DFT results

formula	space group	case	theory	result	experiment
CuMg14MnO16	Pmmm	-	r2SCAN+U	local magnetic moment on Cu -0.47 μ_B; local magnetic moment on Mn 3.95 μ_B	-
C$_{22}$H$_{27}$CoO$_{6}$Ti	P1, No. 1	-	DFT-HSE06	calculated direct gap E$_{g}$^dir 3.21 eV; calculated SOC-corrected band gap 3.21 eV	-
NaTlWS4	P21/m	-	r2SCAN+rVV10 shifted to the HSE06 gap	calculated absorption threshold measured from the band-gap energy 0.29 eV; E$_{onset}$ (direct absorption, α = 10/μm) 3.00 eV; direct absorption coefficient at 589 nm 0.00 per μm; photovoltaic efficiency limit of a 0.5 μm film from direct optical transitions 5.4 %	-
La$_{7}$Ir$_{2}$Sn$_{2}$	Imm2, No. 44	193Ir Mössbauer resonance	DFT-r2SCAN	mean isomer shift δ with respect to metallic iridium 2.85 mm/s	-
CuNbF$_{6}$	P-31c, No. 163	-	DFT-r2SCAN	m$_{e}$* 6.70 mₑ	-
AcPuO$_{5}$H	C2/c, No. 15	-	DFT-r2SCAN	volume per atom 14.3 Å^3/atom	-
trigonal Cs$_{3}$Bi$_{2}$Br$_{9}$	-	-	r2SCAN+rVV10	G 8.3 GPa; elastic modulus (E) 21.1 GPa; Poisson coefficient 0.28; mass density 4.82 g/cc; bulk modulus B 15.8 GPa; universal anisotropy factor A$_{U}$ 0.04	density = 4.65 g/cm³, bulk modulus = 12 GPa (powder, synchrotron XRD in diamond anvil cell)
Ni2FePaO6	R3	-	r2SCAN+U	m* of holes parallel to the (001) plane 1.8 mₑ; effective hole mass along the crystallographic c axis 2.0 mₑ	-
CaCu$_{2}$S$_{2}$	Pnma, No. 62	-	DFT-r2SCAN	splitting of the top two valence bands 0.04 eV	-
Ti	Cmcm	-	DFT-r2SCAN	interband part of Im ε(ω) at a photon energy of 0.5 eV 53; interband part of Im ε(ω) at a photon energy of 0.75 eV 40; interband part of Im ε(ω) at a photon energy of 1 eV 37; interband part of Im ε(ω) at a photon energy of 1.25 eV 33; interband part of Im ε(ω) at a photon energy of 1.5 eV 33; interband part of Im ε(ω) at a photon energy of 2 eV 27	-
Sc$_{6}$TiIn$_{5}$	Cmmm, No. 65	-	DFT-r2SCAN	n(In 5p) per atom summed over filled states 2.5; indium 5p band centre (filled states only, Fermi level at zero) -2.38 eV	-
HfZrCr$_{4}$	F222, No. 22	-	DFT-r2SCAN	elastic tensor component C$_{44}$ 70.1 GPa; elastic tensor component C$_{55}$ 66.9 GPa; elastic tensor component C$_{66}$ 53.5 GPa	-
C$_{17}$H$_{14}$N$_{2}$O	P-1, No. 2	-	r2SCAN + spin-orbit coupling	valence-band spin splitting 0.00 meV; α (VB spin splitting) 0.00 eV Å; SOC-induced conduction-band spin splitting 0.00 meV; coefficient α of the linear-in-k spin splitting in the conduction band 0.00 eV Å	-
K2ZnBr4	P21/m	-	r2SCAN+rVV10	bulk modulus K 14 GPa	-
HfCuAu$_{2}$	Pmmn, No. 59	-	DFT-r2SCAN	E$_{f}$ -0.41 eV per atom	-
Cs$_{2}$TiPo$_{3}$O$_{12}$	R-3m, No. 166	-	DFT-r2SCAN	n(Cs 5p) per atom summed over filled states 6.0; occupied Cs 5p band centre relative to the VBM -5.72 eV; n(Ti 3d) per atom summed over filled states 2.0; occupied Ti 3d band centre relative to the VBM -2.80 eV; n(Po 6p) per atom summed over filled states 1.3; occupied Po 6p band centre relative to the VBM -4.76 eV	-
MnPt8	Immm	-	DFT-r2SCAN	calculated SOC-corrected band gap 0.00 eV	-
pyrochlore Eu$_{2}$Ir$_{2}$O$_{7}$	-	-	DFT-r2SCAN	local magnetic moment on Eu 6.08 μ_B; local magnetic moment on Ir 0.12 μ_B	-
Ba$_{3}$UVS$_{6}$	R-3c, No. 167	-	r2SCAN+rVV10	volume per atom 25.7 Å^3/atom	-
Sc$_{2}$ZrGaO	P4/mmm, No. 123	-	DFT-r2SCAN	electric field gradient (EFG) V$_{zz}$ at oxygen nuclei 2.12 ×10²¹ V/m²; O-site field-gradient asymmetry parameter 0.00; magnitude of C$_{Q}$(O) 1.31 MHz; O NQR frequency ν$_{NQR}$ (highest line) 0.393 MHz	-
RbLi2MnCl6	P1	-	r2SCAN+U+rVV10 shifted to the HSE06 gap	calculated absorption threshold measured from the band-gap energy 0.17 eV; E$_{onset}$ (direct absorption, α = 10/μm) 2.14 eV; direct absorption coefficient at 589 nm 7.3 per μm; photovoltaic efficiency limit of a 0.5 μm film from direct optical transitions 18.2 %	-
La2In2Sn	Cmcm	-	DFT-r2SCAN	N(E$_{F}$) including spin-orbit coupling 0.50 per eV per atom	-
BaMgBe₂(BO₃)₂F₂	No. 165	-	DFT-r2SCAN	n(Ba 5p) per atom summed over filled states 5.9; occupied Ba 5p band centre relative to the VBM -9.83 eV; n(B 2p) per atom summed over filled states 1.1; occupied B 2p band centre relative to the VBM -4.01 eV; n(O 2p) per atom summed over filled states 5.1; occupied O 2p band centre relative to the VBM -2.33 eV	-
La$_{3}$Ni$_{8}$Zn	R3m, No. 160	-	DFT-r2SCAN	real part of the dielectric function at 633 nm 2.7; imaginary permittivity ε″ at 633 nm 25	-
Ti2Fe3Al	P63/mmc	-	DFT-r2SCAN	interband part of Im ε(ω) at a photon energy of 3 eV 17; interband part of Im ε(ω) at a photon energy of 5 eV 5.8	-
K6MnTe4	P63mc	-	r2SCAN+rVV10	E$_{f}$ -1.16 eV per atom	-
In3(BF4)F2	Cmcm	-	DFT-HSE06	calculated direct gap E$_{g}$^dir 3.04 eV; calculated SOC-corrected band gap 2.55 eV	-
TmSc$_{2}$Cu	Pnma, No. 62	-	DFT-r2SCAN	n(Tm 5d) per atom summed over filled states 2.3; thulium 5d band centre (filled states only, Fermi level at zero) -1.31 eV; n(Sc 3d) per atom summed over filled states 1.8; scandium 3d band centre (filled states only, Fermi level at zero) -1.12 eV; n(Cu 3d) per atom summed over filled states 9.6; copper 3d band centre (filled states only, Fermi level at zero) -3.52 eV	-
Ba$_{2}$PdO$_{2}$F$_{2}$	I4/mmm, No. 139	-	DFT-HSE06	m$_{e}$* 0.22 mₑ	-
CaCu$_{3}$Sn$_{4}$O$_{12}$	Im-3, No. 204	-	DFT-r2SCAN	local magnetic moment on Cu 0.67 μ_B; local magnetic moment on O 0.08 μ_B	-
B$_{6}$O	R-3m, No. 166	-	r2SCAN + spin-orbit coupling	valence-band spin splitting 0.00 meV; α (VB spin splitting) 0.00 eV Å; SOC-induced conduction-band spin splitting 0.00 meV; coefficient α of the linear-in-k spin splitting in the conduction band 0.00 eV Å	-
La5IrS4	I4/mmm	-	r2SCAN+rVV10	intensity reflection coefficient at 450 nm 29 %; intensity reflection coefficient at 550 nm 26 %; intensity reflection coefficient at 633 nm 27 %; intensity reflection coefficient at 650 nm 30 %	-